{"formula": "CoNiSi4", "sg": "R-3m", "case": "-2.4% biaxial strain in the (11-20) plane", "xc": "GGA-PBE", "electronic density of states near the Fermi level (within about 0.4 eV) [states/eV per atom]": 0.212, "energy relative to the unstrained structure [meV per atom]": 15.95, "mean biaxial stress (tension positive) [GPa]": -8.480}
{"formula": "sillimanite (Al2SiO5)", "sg": "Pnma", "case": "+1.6% biaxial strain in the (100) plane, other dimensions held", "xc": "HSE06@PBE", "computed minimum vertical band gap [eV]": 6.977, "measured": "unstrained Al2SiO5 (Pnma): band gap 9.1 eV (single crystal, XPS valence edge plus core-level electron energy loss onset)"}
{"formula": "Na4HgAs2", "sg": "R-3m", "xc": "GGA-PBEsol", "remark": "doubtful", "average electronic part of the relative permittivity": 6.943, "n_avg (long-wavelength limit, mean over directions)": 2.635}
{"formula": "Na2SrSiS4", "sg": "P-42_1m, tetragonal", "xc": "r²SCAN", "V/N [Å^3/atom]": 27.6}